Calculated properties

With r2SCAN, we obtain for Bi2Pd2O7 [Fd-3m] a formation energy of -0.87 eV per atom. Calculations on CuBaSi₂P₃ [P2₁/m, No. 11] with r2SCAN+rVV10 yield a formation energy of -0.58 eV per atom. With PBEsol, we obtain for Pt2CuAg [R-3m] a formation energy of -0.10 eV per atom. Calculations on Pb₂TlMgY₂ [Immm, No. 71] with r2SCAN yield a formation energy of -0.49 eV per atom. Calculations on EuAl₂O₇B₂ [R32, No. 155] with r2SCAN yield a formation energy of -3.04 eV per atom. Calculations on TaCaN₂ [P6₃/mmc, No. 194] with r2SCAN yield a formation energy of -1.42 eV per atom. As measured, TaCaN2 (R-3m) has a formation enthalpy of -643.7 kJ/mol (powder, high-temperature oxide melt drop solution calorimetry). With r2SCAN+rVV10, we obtain for ZnAu₄Sr [P-6m2, No. 187] a formation energy of -0.44 eV per atom. With r2SCAN, we obtain for MoMgO₄ [P-43m, No. 215] a formation energy of -2.39 eV per atom. Measurements on MoMgO4 (C2/m) find a formation enthalpy of -329.9 kcal/mol (298 K). Calculations on YAsS [Pnma, No. 62] with r2SCAN+rVV10 yield a formation energy of -1.84 eV per atom. Calculations on Li3IrAl2 [R3m] with r2SCAN yield a formation energy of -0.47 eV per atom. Calculations on Rh₂RbP₂ [I4/mmm, No. 139] with r2SCAN+rVV10 yield a formation energy of -0.83 eV per atom. Calculations on Li2PdGe [F-43m] with r2SCAN yield a formation energy of -0.55 eV per atom. With r2SCAN, we obtain for SrCaAl4 [F-43m] a formation energy of -0.31 eV per atom. Calculations on NiAs-type TiSb [P63/mmc] (no spin) with r2SCAN yield a formation energy of -0.57 eV per atom. In experiments on TiSb (P63/mmc), the formation enthalpy is -126.6 kJ/mol (powder, 298 K, high-temperature direct synthesis calorimetry). With r2SCAN, we obtain for BeIrSi [F-43m, No. 216] a formation energy of -0.42 eV per atom. With r2SCAN, we obtain for YB₃O₆ [Ibam, No. 72] a formation energy of -2.97 eV per atom. With r2SCAN, we obtain for Al₂InAu₂ [I4/mmm, No. 139] a formation energy of -0.26 eV per atom. Calculations on Ba3BiO [Pm-3m] with r2SCAN yield a formation energy of -1.70 eV per atom. Calculations on CsAl(CO3)2 [R-3] with HSE06 yield a formation energy of -1.99 eV per atom. With r2SCAN, we obtain for La4Lu [I4/m] a formation energy of 0.03 eV per atom. Calculations on RbTlI3Br [I4mm] with r2SCAN yield a formation energy of -0.92 eV per atom. With PBEsol, we obtain for ScIr2In [P4/mmm] a formation energy of -0.58 eV per atom. Calculations on BiLaI₂F [P-3m1, No. 164] with r2SCAN yield a formation energy of -2.16 eV per atom. With r2SCAN, we obtain for Ti₃ThNa₂O₉ [Pnma, No. 62] a formation energy of -3.24 eV per atom. Calculations on IrCa₂I [R-3m, No. 166] with r2SCAN+rVV10 yield a formation energy of -0.74 eV per atom. With PBEsol, we obtain for HgTlBi [P3m1] a formation energy of 0.03 eV per atom. Calculations on Ga₃Si₅P₂ [I-4m2, No. 119] with r2SCAN yield a formation energy of -0.16 eV per atom. Calculations on TaO₂F [Cc, No. 9] with r2SCAN+rVV10 yield a formation energy of -3.26 eV per atom. Calculations on Y₃CI₄ [C2/m, No. 12] with r2SCAN+rVV10 yield a formation energy of -1.33 eV per atom. Calculations on CsNaO [P4/nmm] with r2SCAN yield a formation energy of -1.22 eV per atom. Calculations on CaLi₂Ge₂ [R-3m, No. 166] with r2SCAN+rVV10 yield a formation energy of -0.53 eV per atom. Calculations on Rb5Bi4 [C2/m] with r2SCAN+rVV10 yield a formation energy of -0.48 eV per atom.